DFT results

Calculations on KSnP [P63mc] with HSEsol yield a magnetic moment of 0.00 μB/atom.
With r2SCAN, we obtain for Na₂SrCdSb₂ [Pmc2₁] a magnetic moment of 0.00 μB/atom.
With r2SCAN, we obtain for RaSr₂WO₆ [R3m] an enthalpy of formation of -2.90 eV/atom.
Calculations on TlCdO₂Cl [P3̄m1] with rev-vdW-DF2 yield an E_exf per unit area of 13.0 meV/Å² and a depth of the freestanding layer's conduction band minimum below the vacuum level of 7.64 eV.
Calculations on Co₃Sc₂F₁₅ [P2/m] with r2SCAN+U yield a mean atomic volume of 15.3 Å3/atom.
Calculations on RbAlTi₃O₈ [Amm2] with r2SCAN yield a mean atomic volume of 14.0 Å3/atom.
With r2SCAN, we obtain for MnFeCu [P4/nmm] a largest local moment of 3.68 μB, a saturation magnetization of 1.98 T, an abs(P(EF)) of 43 % and a lowest energy among non-FM spin configurations, referenced to FM of 15 meV per magnetic atom.
With PBEsol+DMFT at 600 K, we obtain for Na2FeO4 [Fd-3m] (double counting: following, kelvin: 600) a relative spectral weight of the magnetic ions at the poorer edge of that gap of 46 %.
With r2SCAN, we obtain for MgTiPt₂As₂ [I4̄2d] a magnetic moment of 0.00 μB/atom.
Calculations on Fe₃B [P6₃22] with r2SCAN yield a density of 6.81 g/cc, a cohesive energy (E_coh) of 4.95 eV/atom and a DOS at the Fermi level of 0.662 per eV per atom. When Fe3B (tetragonal, I-4) is measured, the density is 7.3 g/cm³ (theoretical density).
With PBE, we obtain for Ti₂Nb₃ [I4/mmm] a magnetic moment of 0.00 μB/atom.
Calculations on YCo [P6₃/mmc] with r2SCAN yield a magnetic moment of 0.00 μB/atom. When YCo (amorphous) is measured, the saturation moment per atom is 0.3 μB (film, 4.2 K).
Calculations on Rb2CN2 [C2/m] with r2SCAN yield a thermal pressure coefficient at 300 K (r2SCAN) of 2.27 MPa/K.
With r2SCAN, we obtain for Gd₂ThSi₆ [P6/mmm] a compression modulus of 97 GPa.
With r2SCAN, we obtain for GdNi₄Sn [F4̄3m] a density of 9.81 g/cc, an E_hull (compound itself excluded from the hull) of 53 meV per atom, a cohesive energy (E_coh) of 4.62 eV/atom and a DOS at the Fermi level of 0.84 per eV per atom.
Calculations on Ni₇CuAs [P4₂/mnm] with PBEsol yield a density of 9.42 g/cc and a DOS at the Fermi level of 1.17 per eV per atom.
With r2SCAN, we obtain for Co3Ga2Sn [Cmmm] an enthalpy of formation of -0.08 eV/atom.
With r2SCAN+U, we obtain for Na₂Ni₂TeO₆ [Pnma] a mean atomic volume of 11.8 Å3/atom.
Calculations on LuUB₈ [Cmmm] with r2SCAN yield an enthalpy of formation of -0.57 eV/atom.
With LDA, we obtain for ThMn₂GaGe [P4/nmm] a stabilization energy of the lowest collinear or noncollinear state relative to the ferromagnet of 89 meV per magnetic atom.
With r2SCAN+rVV10, we obtain for RhTeI [R3m] a magnetic moment of 0.00 μB/atom.
With r2SCAN, we obtain for ScOF [P2₁3] a density of 3.86 g/cc and a cohesive energy (E_coh) of 6.54 eV/atom.
With r2SCAN+U, we obtain for Cr2O3 [P6322] a calculated energy band gap of 2.30 eV. When Cr2O3 (R-3c) is measured, the band gap is 3.4 eV.
With r2SCAN+rVV10, we obtain for MgSO₃·5H₂O [P1] (no spin) an enthalpy of formation of -1.31 eV/atom.